WAu [Pm-3m, #221] | SevenNet-l3i5 (machine-learned potential) | cell volume per atom 17.0 Å3/atom
HgMg4S5 [I-4, #82] | r²SCAN | cell volume per atom 23.2 Å3/atom
Zr2Si [I4/mcm], +0.75% uniaxial strain along [001] | r²SCAN | cell volume per atom 19.5 Å3/atom [measured: unstrained Zr2Si (I4/mcm): volume 19.39 Å³/atom (diffraction)]
Hf5C4O [R-3m] | HSE12s | cell volume per atom 12.4 Å3/atom